defect chalcopyrite HgGa2S4 in I-4 | optB86b-vdW | lattice constant a: 5.550 angstrom | c-axis length: 10.282 angstrom; vs experiment: a = 5.507, c = 10.23 Å (tetragonal)
D022 VAl₃ | DFT-PBEsol | lattice constant a: 3.738 angstrom | c-axis length: 8.246 angstrom; vs experiment: a = 3.78, c = 8.33 Å (D0_22)
Cs₅P₅Se₁₂ in P-4, tetragonal | r2SCAN0 | lattice constant a: 14.160 angstrom | c-axis length: 7.615 angstrom; vs experiment: a = 13.968, c = 7.546 Å (292 K, diffraction)
alpha-Zr in P6₃/mmc, hexagonal | r2SCAN+rVV10 | lattice constant a: 3.234 angstrom | c-axis length: 5.137 angstrom; vs experiment: a = 3.23, c = 5.14 Å (α)
KTP-type KTiO(AsO₄) | DFT-r2SCAN | lattice constant a: 13.142 angstrom | unit-cell parameter b: 6.587 angstrom | c-axis length: 10.782 angstrom; vs experiment: a = 13.138, b = 6.582, c = 10.787 Å (diffraction, on the paper's own axes)
cubic spinel CdCr₂O₄ | BEEF-vdW | lattice constant a: 8.728 angstrom; vs experiment: a = 8.567 Å (spinel)
Heusler LiPd2Ge in Fm-3m | DFT-PBEsol | lattice constant a: 5.986 angstrom; vs experiment: a = 6.008 Å (Heusler L21, 300 K, powder XRD)
Zr₅Sn₃ in P6₃/mcm, hexagonal | HSE06+D3 | lattice constant a: 8.361 angstrom | c-axis length: 5.660 angstrom; vs experiment: a = 8.46, c = 5.78 Å (D8_8 type, single crystal, X-ray diffraction)
D03 Fe₃Ga in Fm-3m, cubic | vdW-DF3-opt2 | lattice constant a: 5.706 angstrom; vs experiment: a = 5.812 Å
chalcopyrite ZnSiAs₂ | RPBE | lattice constant a: 5.727 angstrom | c-axis length: 11.135 angstrom; vs experiment: a = 5.606, c = 10.886 Å (experimental value quoted from earlier work)
Cs₃Cu₂I₅ in Pnma, orthorhombic | vdW-DF-cx | lattice constant a: 10.051 angstrom | unit-cell parameter b: 11.553 angstrom | c-axis length: 14.113 angstrom; vs experiment: a = 10.147, b = 11.675, c = 14.386 Å (diffraction, on the paper's own axes)
chalcopyrite AgInSe2 in I-42d | revPBE | lattice constant a: 6.271 angstrom | c-axis length: 12.165 angstrom; vs experiment: a = 6.102, c = 11.69 Å (chalcopyrite, 298 K)
Ag3CuS2 in I41/amd | vdW-DF3-opt2 | lattice constant a: 8.277 angstrom | c-axis length: 12.419 angstrom; vs experiment: a = 8.633, c = 11.743 Å (jalpaite)
Th₂Se₅ in Pbcn, orthorhombic | r2SCAN+rVV10 | lattice constant a: 7.995 angstrom | unit-cell parameter b: 10.676 angstrom | c-axis length: 8.005 angstrom; vs experiment: a = 7.922, b = 10.716, c = 7.938 Å (diffraction, on the paper's own axes)
half-Heusler TiNiSn in F-43m | BEEF-vdW | lattice constant a: 5.974 angstrom; vs experiment: a = 5.927 Å (MgAgAs type (half-Heusler))
CuAl2-type Zr₂Ni | PBE0 | lattice constant a: 6.433 angstrom | c-axis length: 5.293 angstrom; vs experiment: a = 6.483, c = 5.267 Å (CuAl2 (C16) type, 298 K)
Nb₅Ga₃ in I4/mcm, tetragonal | optB86b-vdW | lattice constant a: 10.296 angstrom | c-axis length: 5.047 angstrom; vs experiment: a = 10.32, c = 5.06 Å (W5Si3 type)
AlB2-type HfB₂ | r2SCAN+D4 | lattice constant a: 3.131 angstrom | c-axis length: 3.463 angstrom; vs experiment: a = 3.142, c = 3.476 Å (hexagonal)
tetragonal Na₃PS₄ | optB86b-vdW | lattice constant a: 6.909 angstrom | c-axis length: 7.041 angstrom; vs experiment: a = 6.954, c = 7.088 Å (298 K, powder XRD)
NaAsS₂ in P2₁/c, monoclinic | PBE0 | lattice constant a: 5.946 angstrom | unit-cell parameter b: 11.657 angstrom | c-axis length: 5.592 angstrom | unit-cell angle β: 89.58 deg
GaBr₃ in P2₁/c, monoclinic | revPBE (remark: it relaxed far from the starting structure) | lattice constant a: 10.235 angstrom | unit-cell parameter b: 8.266 angstrom | c-axis length: 13.847 angstrom | unit-cell angle β: 110.08 deg
RbH₂PO₄ in I-42d, tetragonal | DFT-PBEsol | lattice constant a: 7.601 angstrom | c-axis length: 7.220 angstrom; vs experiment: a = 7.608, c = 7.298 Å (H2_2)
MgCu2-type LaAl₂ | BLYP | lattice constant a: 8.289 angstrom; vs experiment: a = 8.153 Å
B2 HfRu in Pm-3m | revTPSS | lattice constant a: 3.210 angstrom; vs experiment: a = 3.225 Å (diffraction)
calcite CaCO₃ | PBE+D3 | lattice constant a: 5.023 angstrom | c-axis length: 16.965 angstrom; vs experiment: a = 4.99, c = 17.04 Å (calcite)
C15 CaAl₂ in Fd-3m, cubic | HSE06+D3 | lattice constant a: 7.866 angstrom; vs experiment: a = 8.04 Å (C15 (Cu2Mg type), diffraction)
cubic SiP₂ | LAK | lattice constant a: 5.743 angstrom; vs experiment: a = 5.707 Å (298 K, diffraction)
GdPdBi in F-43m | vdW-DF3-opt2 | lattice constant a: 6.718 angstrom; vs experiment: a = 6.68 Å (single crystal, XRD on crystal facets)
ScAu in Pm-3m | AM05 | lattice constant a: 3.356 angstrom; vs experiment: a = 3.369 Å (experimental lattice constant quoted from earlier work)
LiCrGe₂O₆ pyroxene | revPBE+D3 | lattice constant a: 9.623 angstrom | unit-cell parameter b: 8.723 angstrom | c-axis length: 5.342 angstrom | unit-cell angle β: 103.06 deg; vs experiment: a = 9.792, b = 8.715, c = 5.335 Å (monoclinic pyroxene, low-temperature, 2 K, neutron powder diffraction, on the paper's own axes)
Ru₂Si₃ in Pbcn, orthorhombic | rev-vdW-DF2 | lattice constant a: 11.109 angstrom | unit-cell parameter b: 8.987 angstrom | c-axis length: 5.559 angstrom; vs experiment: a = 10.991, b = 8.905, c = 5.495 Å (diffraction, on the paper's own axes)
spinel HgCr₂Se₄ | rev-vdW-DF2 | lattice constant a: 10.818 angstrom; vs experiment: a = 10.753 Å (spinel, 298 K)